First-principles data

Calculations on triclinic Ba3 Br4 Cl2 (space group #1) with HSE06 yield a calculated band-gap energy of 5.5 eV.
Calculations on hexagonal C1 Cu1 N1 S1 (space group #186) with HSE06 yield a calculated band-gap energy of 3.2 eV. In the lab, it shows a band gap of 3.6 eV.
Calculations on C4H12NBr (space group P4/nmm) with HSE06 yield a calculated band-gap energy of 6.1 eV.
With r2SCANh, we obtain for cubic spinel ZnIn2O4 a calculated band-gap energy of 2.8 eV.
With HSE06, we obtain for tetragonal Ba1 Cd1 F1 Sb1 (space group #129) a calculated band-gap energy of 0.9 eV.
Calculations on orthorhombic Cd1 Hf1 O3 (space group #62) with DD-r2SCANH with spin-orbit coupling yield a calculated band-gap energy of 4.9 eV.
Calculations on orthorhombic B7 Co4 Nb3 (space group #63) with r2SCAN+rVV10 yield a calculated band-gap energy of 0.0 eV.
With r²SCAN, we obtain for SrLu2Te4 (space group Pnma) a calculated band-gap energy of 1.2 eV.